{"formula": "2H-silver aluminate", "xc": "HSE06", "computed band gap [eV]": 2.84, "experiment": "AgAlO2 (orthorhombic β, Pna21): band gap = 2.95 eV"}
{"formula": "TlPN2", "sg": "R32", "xc": "r2SCAN+rVV10", "volume [Å³ per atom]": 12.8}
{"formula": "orthorhombic Rb3NbTe4", "sg": "Cmc21, no. 36", "xc": "r2SCAN+rVV10", "static permittivity": 7.7}
{"formula": "rhombohedral Cs2Ge2O3", "sg": "R-3m, no. 166", "xc": "r2SCAN", "volume [Å³ per atom]": 23.8}
{"formula": "Cu2GaRhO4", "sg": "R-3m", "case": "temperature: 300", "xc": "r2SCAN", "lattice thermal conductivity in its best direction at 300 K by the Boltzmann equation in r2SCAN [W/(m K)]": 50.79, "mean lattice thermal conductivity with one isotope of each element at 300 K by the Boltzmann equation in r2SCAN [W/(m K)]": 36.03, "share of the heat-carrying phonons' scattering that is by four-phonon collisions at 300 K by the Boltzmann equation in r2SCAN [%]": 14, "free path beyond which half of the heat is carried at 300 K by the Boltzmann equation in r2SCAN [nm]": 150.8}
{"formula": "Yb7LuPd8", "sg": "Pm-3m", "xc": "r2SCAN", "remark": "the magnetic order is undecided", "largest atomic moment [μB]": 0.34, "magnetisation [T]": 0.01, "size of the spin polarisation at Fermi level [%]": 10, "lead of parallel spins over the best other order [meV per magnetic atom]": -3}
{"formula": "Li8OF3", "sg": "R-3m", "xc": "PET-MAD, harmonic (on a structure that the potential relaxed and DFT didn't)", "lowest optical phonon at Γ (negative if imaginary) by a learned potential [cm⁻¹]": 179, "highest phonon at Γ without the LO shift by a learned potential [cm⁻¹]": 573, "lowest phonon among the waves that double the cell (negative if imaginary) by a learned potential [cm⁻¹]": 62, "most imaginary phonon (negative, or 0 if there is none) by a learned potential [cm⁻¹]": 0, "top of the phonon spectrum by a learned potential [cm⁻¹]": 573, "mean phonon frequency by a learned potential [cm⁻¹]": 327}
{"formula": "tetragonal K2TlTe6", "sg": "I4/mmm, no. 139", "xc": "r2SCAN+rVV10", "net moment [μB per atom]": 0.00}
{"formula": "cubic Rb2TlAgF6", "sg": "Fm-3m, no. 225", "xc": "HSE06", "volume [Å³ per atom]": 19.1}
{"formula": "NaHgF3", "sg": "R3c", "xc": "r2SCAN", "Fröhlich coupling α of the electrons": 3.11, "binding of the electrons' large polaron [meV]": 133.5, "Fröhlich coupling α of the holes": 9.28, "mean energy of the longitudinal polar phonons [meV]": 41, "electronic permittivity behind the polarons": 2.67, "static permittivity behind the polarons": 7.4}
{"formula": "tetragonal La2BeN2", "sg": "I4/mmm, no. 139", "xc": "PBE", "volume [Å³ per atom]": 16.5}
{"formula": "rhombohedral AgScS2", "sg": "R3m, no. 160", "xc": "r2SCAN, of the electrons alone, at long wavelengths", "birefringence": 0.088, "refractive index": 2.744}
{"formula": "monoclinic K3Bi2(AsO4)3", "sg": "C2/c, no. 15", "xc": "r2SCAN", "static permittivity": 14.2}
{"formula": "NbZnGa2", "sg": "I4/mmm", "xc": "r2SCAN", "energy of formation [eV per atom]": -0.24}
{"formula": "LiCrSn2Se6", "sg": "C2/m", "xc": "r2SCAN+rVV10", "net moment [μB per atom]": 0.00}
{"formula": "Pb4HgTe5", "sg": "I4/m", "xc": "r2SCAN+rVV10", "volume [Å³ per atom]": 32.9}
{"formula": "Pb4SeBr6", "sg": "Cm", "xc": "r2SCAN", "volume [Å³ per atom]": 31.9}
{"formula": "cubic TaTc2Sb", "sg": "Fm-3m, no. 225", "xc": "r2SCAN", "energy of formation [eV per atom]": -0.28}
{"formula": "triclinic Ca6Hg2Zn6F25", "sg": "P-1, no. 2", "xc": "r2SCAN", "energy of formation [eV per atom]": -3.17}
{"formula": "orthorhombic ScAl2B4", "sg": "Immm, no. 71", "xc": "r2SCAN", "logarithmic mean energy of the phonons that couple in r2SCAN [meV]": 52.5, "product of λ and the phonons' mean square energy in r2SCAN [meV²]": 653}
{"formula": "rock-salt niobium carbide", "xc": "r2SCAN", "share of sunlight that a flat surface absorbs [%]": 38, "plasmonic quality −ε1/ε2 at 633 nm": 0.20, "reflectance at 633 nm [%]": 47, "contrast of the reflectance between polarisations at 633 nm [points]": 0, "ratio of the second-greatest to the greatest of the three principal plasma energies": 1}
{"formula": "monoclinic dinitrogen tetroxide", "sg": "P21/c, no. 14", "xc": "HSE06", "computed least direct gap [eV]": 4.34}
{"formula": "monoclinic tricalcium disilicate (Ca3Si2O7)", "sg": "P21/c, no. 14", "xc": "r2SCAN, of the electrons alone, at long wavelengths", "refractive index": 1.674, "birefringence": 0.008, "experiment": "refractive index = 1.644 (rankinite, at 589 nm, biaxial crystal), size of the birefringence = 0.009 (rankinite, single crystal, at 589 nm)"}
{"formula": "tetragonal NiPtIn2Sn2", "sg": "P-4m2, no. 115", "xc": "r2SCAN", "density [g/cm³]": 9.56, "energy above competing phases [meV/atom]": 9, "cohesive energy [eV/atom]": 3.98, "states at Fermi level [per eV per atom]": 0.36}
{"formula": "Ca6PbSBr6Cl6", "sg": "R-3", "case": "temperature: 200", "xc": "Boltzmann equation in r2SCAN", "mean lattice thermal conductivity at 200 K by the Boltzmann equation in r2SCAN [W/(m K)]": 1.17}
{"formula": "orthorhombic calcium thiogallate (CaGa2S4)", "sg": "Fddd, no. 70", "xc": "r2SCAN", "remark": "without LO-TO splitting", "top optical phonon [cm⁻¹]": 411}
{"formula": "Ge2P2S6", "sg": "Pc", "xc": "r2SCAN", "electronic permittivity by r2SCAN": 6.34}
{"formula": "orthorhombic BaBiO2I", "sg": "Cmcm, no. 63", "xc": "r2SCAN", "volume [Å³ per atom]": 25.6, "experiment": "volume = 24.69 Å³/atom (diffraction)"}
{"formula": "orthorhombic Hg(SCN)Cl", "sg": "Pnma, no. 62", "xc": "r2SCAN+rVV10", "static permittivity": 9.6}
{"formula": "tetragonal Pd3CuH2", "sg": "P-4m2, no. 115", "xc": "linear response in PBEsol", "electron-phonon coupling λ": 0.18}
{"formula": "monoclinic K2Li2TiSe4", "sg": "P2/c, no. 13", "xc": "r2SCAN", "energy of formation [eV per atom]": -1.47}
{"formula": "orthorhombic MgTi5As2O16", "sg": "Cmmm, no. 65", "xc": "r2SCAN", "volume [Å³ per atom]": 10.1}